r2SCAN+rVV10 gives Ni2CoSe3 in P63/mcm a shear modulus of 35 GPa and a Young's modulus of 94 GPa.
r2SCAN predicts that Ti2Ru4SiB in P4/mmm has a bulk modulus of 266 GPa.
r2SCAN+rVV10 gives Ca2ThI6 in P3m1 a volume of 39 Å³ per atom.
r2SCAN gives ThN2 in Immm an energy of formation of -1.2 eV per atom.
PBE predicts that SmPd5Si in P4/mmm has a volume of 17 Å³ per atom.
r2SCAN+U gives CdNi4O8 in R-3m a largest atomic moment of 1.67 μB, a magnetisation of 0.00 T and a lead of parallel spins over the best other order of -11 meV per magnetic atom.
PBE gives Cs3GaF6 in Fm-3m a volume of 22 Å³ per atom. Measurements on it find a volume of 21.08 Å³/atom (diffraction).
r2SCAN gives Ba2Mg(BO3)2 in R-3m a net moment of 0.0 μB per atom.
r2SCAN gives MnSc2GaO6 in R3m a volume of 11 Å³ per atom.
r2SCAN+D4 gives Ti4CCl4 in P2/m a calculated band gap of 0.0 eV.
r2SCAN gives Sr2ScTaO6 in P2_1/c a density of 6.30 g/cm³, an energy above competing phases of -76 meV/atom and a cohesive energy of 6.76 eV/atom.
r2SCAN predicts that CsMgTaO4 in P-1 has a volume of 17 Å³ per atom.
r2SCAN predicts that Hf2Ta2O9 in P-1 has a net moment of 0.0 μB per atom.
diffusion Monte Carlo on cohesion (with LDA's fixed nodes) predicts that B2SeS in R3m has a cohesive energy by diffusion Monte Carlo of 4.71 eV per atom.
PBE predicts that iron(III) vanadate-IV has a largest atomic moment of 3.52 μB, a magnetisation of 0.00 T and a lead of parallel spins over the best other order of -64.5 meV per magnetic atom. Experimentally, FeVO4 (P-1) has an ordered moment of 4.51 μB (for Fe, the largest of three sites, along the ellipse's major axis, at 2 K, by neutron diffraction).
r2SCAN gives LaZnAs2 in P4/nmm a net moment of 0.0 μB per atom.